Calculated properties

## Hf2TiS3Se3 [P3m1, no. 156], substitutional Bi impurity at the S site (site 3 of 3), substitution level 1/12
PBE+D3(BJ) results
remark: doubtful: the moment doesn't fit the electron count, so bands are partly filled on this k-mesh
net spin magnetisation per cell: 0.534 Bohr magnetons
largest single-site spin moment (m_max): 0.061 Bohr magnetons

## tetragonal tungsten trioxide [P4/ncc, no. 130], (1 0 0) face, 13.2 Å thick layer
PBEsol results
mean NN distance: 1.807 Å
separation of the film's two opposite outermost atomic planes: 13.27 Å
minimum interatomic distance: 1.715 Å

## zinc-blende Si0.5Ge0.5, neutral Si antisite on the Ge site, Ge-rich environment, 32 atoms per supercell
r2SCAN results
E_form: -0.05 eV

## YAu4In [F-43m, no. 216]
LDA results
density of states N(E) averaged over approximately EF ± 0.4 eV: 0.245 states/eV per atom

## MoNiCuAl [Pmmm, no. 47]
PW91 results
density of states N(E) averaged over approximately EF ± 0.4 eV: 0.954 states/eV per atom

## Pd2PtCo3O6 [C2/m]
LDA results
density of states N(E) averaged over approximately EF ± 0.4 eV: 0.282 states/eV per atom
alloy formation enthalpy from the R-3m parent compounds PdCoO2 and PtCoO2: 1.844 meV per atom

## InGaS3 [R3c, no. 161], (11-20) face, 12.7 Å thick layer
SevenNet-l3i5+D3(BJ) (machine-learned potential) results
specific surface energy: 0.30 J m⁻²

## GeSb2Se4, neutral Ge-on-Sb antisite (site 2 of 2) in a sheet, 28-atom cell
rev-vdW-DF2 results
remark: doubtful
net spin magnetisation per cell: 0.284 Bohr magnetons
largest single-site spin moment (m_max): 0.027 Bohr magnetons

## rutile SnO2 [P42/mnm], (001) surface, 8.0 Å film
PET-OMat-S+D3(BJ) (machine-learned potential) results
specific surface energy: 2.14 J m⁻²

## NbPt2Al3 [Pmc21, no. 26], (1 1 0) face, 11.2 Å thick layer
PBE results
specific surface energy: 1.76 J m⁻²

## titanium disilicide (TiSi2), film, in (001) orientation,, ca. 7 Å thick, outermost silicon exchanged for vanadium
WC results
density of states N(E) averaged over approximately EF ± 0.2 eV: 1.216 states/eV per atom
degree of spin polarisation around EF: -12.39 %
largest single-site spin moment (m_max): 1.032 Bohr magnetons

## tellurium (Te) [Pm-3m, no. 221], (0 0 1) face, 9.6 Å thick layer
PBE results
specific surface energy: 0.15 J m⁻²

## Ga2AlAs3 [Imm2, no. 44], (0 1 0) face, 6.0 Å thick layer
optB88-vdW results
EA: 5.13 eV

## zinc-blende BP [F-43m]
PBEsol results
atomic volume: 11.6 Å3/atom
observed: volume 11.68 Å³/atom (diffraction)

## ordered Ge0.4Si0.6 [Cm, no. 8], neutral Ge-site vacancy (next to 4 Ge), calculated in a cell of 30 atoms
PBEsol results
average outward relaxation of the first-neighbor shell around the defect: -0.349 Å
displacement d_max of the most displaced host atom: 0.402 Å

## ordered Hf0.5Zr0.5O2 [P21/m, no. 11], substitutional N impurity at the O site (site 4 of 4), 12.5% N-doped
WC results
net spin magnetisation per cell: 1 Bohr magnetons
largest single-site spin moment (m_max): 0.221 Bohr magnetons

## HfSnSe2Te2 [P2/m, no. 10]
rVV10 results
a: 6.973 Å
b-axis lattice constant: 3.883 Å
cell length c: 7.216 Å
calculated density: 6.423 g/cm^3
mean NN distance: 2.825 Å
β (conventional cell): 110.0 deg

## YbSi [Cmcm, no. 63]
PBEsol results
atomic volume: 22.3 Å3/atom

## TiTaGe2Si2 [C2]
PBE results
formation energy from the elements: -0.39 eV/atom

## InGaSeTe [C2, no. 5]
PBE results
electron band mass: 0.56 m_e

## TaNbS2Se2 [P-6m2, no. 187], substitutional Sc impurity at the Nb site, substitution level 1/4
rev-vdW-DF2 results
remark: doubtful: it includes the strain energy of another functional's geometry
substitution energy: -0.57 eV

## MgZn7O8 [P3m1], neutral Zn vacancy (site 4 of 7), 48-atom cell
revPBE results
remark: doubtful: the moment doesn't fit the electron count, so bands are partly filled on this k-mesh
net spin magnetisation per cell: 1.751 Bohr magnetons
largest single-site spin moment (m_max): 0.378 Bohr magnetons

## MgCd3Zn2O6 [P3m1, no. 156], neutral O self-interstitial, 36 atoms per supercell, pure elements as reference
r2SCAN results
E_form: 0.99 eV

## ZrGe2SiO8 [Pm, no. 6]
rigid-ion Morse (force field) results
atomic volume: 9.9 Å3/atom